[MACE-MPA-0 (machine-learned potential)] monoclinic Al6As2PSb3 (010) surface (space group Cm, no. 8), 18.7 Å thin film: E_surf = 0.49 J/m2
[PBEsol] 4H-carborundum (10-10) surface (space group P63mc, no. 186), H-passivated thin film, t = 8.0 Å: CBM depth below vacuum = 2.37 eV
[r²SCAN] rutile tin(IV) oxide (110) surface, 10.1 Å thin film: E_vac − E_VBM = 7.57 eV [measured: SnO2 (rutile, P42/mnm): ionisation energy 8.5 eV]
[MACE-MPA-0 (machine-learned potential)] Na2TaNbO6 (space group P4mm): volume per atom = 12.9 Å³ per atom
[PBE] low cristobalite (silicon(IV) oxide): volume per atom = 15.4 Å³ per atom [measured: volume 14.27 Å³/atom (296 K, diffraction)]
[PBE] orthorhombic CoPt2CuAl8 (space group Cmmm, no. 65): near-Fermi-level density of states (DOS, window half-width ≈ 0.4 eV) = 0.451 states/eV per atom
[PBEsol] WPCl, neutral W-on-P antisite in a sheet, 36-atom cell (remark: doubtful): theoretical max. energy gap near EF = 0.509 eV
[LDA] rutile vanadium(IV) oxide (100) surface (space group P42/mnm, no. 136), 6.9 Å thin film: magnetic moment per atom = 0.32 μB/atom
[r²SCAN] rhombohedral AgLiTcCl6 (space group R3, no. 146), Zn_Li, site fraction 1/4 (remark: doubtful: it includes the strain energy of another functional's geometry): substitution energy E_sub = 1.14 eV
[revPBE+D3(BJ)] rhombohedral BiSbSeTe2 (space group R3m, no. 160), two-dimensional (2D) nanosheet, layer number N = 1: theoretical energy gap = 0.90 eV
[PET-OMAD-S (machine-learned potential)] monoclinic ordered In0.75Al0.25As0.5Sb0.5 (space group Cm, no. 8): volume per atom = 29.9 Å³ per atom
[PW91] clausthalite (lead monoselenide), (001) surface, 15.5 Å thin film (remark: doubtful: it includes the strain energy of another functional's geometry): E_surf = 0.20 J/m2
[PBEsol] FeB-type YPt (space group Pnma): formation energy from the elements = -1.22 eV atom⁻¹ [measured: formation enthalpy -208 kJ/mol, or -1.078 eV/atom (powder, direct synthesis calorimetry at 1473 K)]
[SevenNet-0+D3(BJ) (machine-learned potential)] monoclinic InGa2As3 (space group Cm, no. 8): volume per atom = 24.6 Å³ per atom
[HSE06@PBE] monoclinic ordered Mg0.5Cd0.25Hg0.25Te (010) surface (space group Cm, no. 8), 4.7 Å thin film: theoretical lowest direct bandgap = 2.763 eV
[PBEsol] TiSi, (010) film, about 8 Å thick, with W for the outermost Ti: mean nearest-neighbour distance = 2.618 angstrom, vertical distance between the top and bottom atoms = 6.261 angstrom, nearest-neighbour distance from a substitution site to the rest of the slab = 2.616 angstrom
[r²SCAN] hexagonal MgY (space group P-6m2, no. 187), neutral C_i, 24-atom simulation cell (remark: doubtful: the cells may differ in a second way, such as a distortion that only some of them made, so their differences needn't come from the stated change): near-Fermi-level density of states (DOS, window half-width ≈ 0.4 eV) = 1.061 states/eV per atom
[MS2] trigonal TiSSe (space group P3m1, no. 156), two-dimensional (2D) nanosheet, 2-layer: near-Fermi-level density of states (DOS, window half-width ≈ 0.2 eV) = 0.190 states/eV per atom
[LDA] rhombohedral CoZnAsBr (11-20) surface (space group R3m, no. 160), 3.5 Å thin film: near-Fermi-level density of states (DOS, window half-width ≈ 0.2 eV) = 0.638 states/eV per atom
[PW91] hexagonal AuGaO2 (space group P63/mmc, no. 194), neutral Ga_Au, 32-atom simulation cell: near-Fermi-level density of states (DOS, window half-width ≈ 0.4 eV) = 0.041 states/eV per atom
[PBEsol] orthorhombic InGaAl4As6 (space group C222, no. 21): mass density = 4.337 g cm⁻³, mean nearest-neighbour distance = 2.471 angstrom, length of lattice vector a = 5.751 angstrom, b lattice parameter = 17.18 angstrom, unit cell dimension c = 5.751 angstrom, average distance from Ga to its 4 nearest neighbors = 2.454 angstrom
[PET-MAD-S 1.6 (machine-learned potential)] monoclinic ordered Ta0.75Nb0.25P (space group C2, no. 5): formation energy from the elements = -1.04 eV atom⁻¹
[r2SCAN+rVV10] zinc-blende boron monophosphide (space group F-43m, no. 216): formation energy from the elements = -0.50 eV atom⁻¹ [measured: formation enthalpy -27.6 kcal/mol (cubic, 298 K)]
[PET-OMat-S (machine-learned potential)] CoPdNi (space group I4mm): B0 = 178 GPa
[PBEsol] orthorhombic HfWO4 (100) surface (space group Cmmm, no. 65), 10.1 Å thin film: near-Fermi-level density of states (DOS, window half-width ≈ 0.2 eV) = 0.437 states/eV per atom
[RPBE] Al2AsPO8 (space group I-4), neutral Al vacancy, 24-atom cell, from the pure elements (remark: doubtful: it includes the strain energy of another functional's geometry): energy of formation = 12.39 eV
[r²SCAN] cubic MoSi (space group P213, no. 198), Bi_Si, with 12.5% bismuth: length of lattice vector a = 4.950 angstrom, mean dopant–neighbour distance over the 13 closest atoms = 2.926 angstrom, relative change in mean atomic volume = 5.606 %
[SevenNet-0 (machine-learned potential)] NaLiTaNbO6 (space group R3): θD from elastic constants = 432.7 K
[LDA] ScGaN2 (space group R-3m), C substituting for N, 1 in 14: length of lattice vector a = 3.100 angstrom, unit cell dimension c = 14.61 angstrom, mean dopant–neighbour distance over the 6 closest atoms = 2.168 angstrom, relative change in mean atomic volume = 0.868 %
[MACE-MPA-0 (machine-learned potential)] monoclinic SnPt3S3Se3Te2 (space group Pm, no. 6) (remark: doubtful: it relaxed to a cell whose proportions differ from the given one's by over 8%): formation energy from the elements = -0.33 eV atom⁻¹
[r²SCAN] monoclinic CoCu (100) surface (space group C2/m, no. 12), 8.1 Å thin film: work function = 4.83 eV
[PET-OMat-S+D3(BJ) (machine-learned potential)] tetragonal PbTiO3 (space group P4mm), Ba substituting for Pb, 1 in 6: substitution energy E_sub = -3.97 eV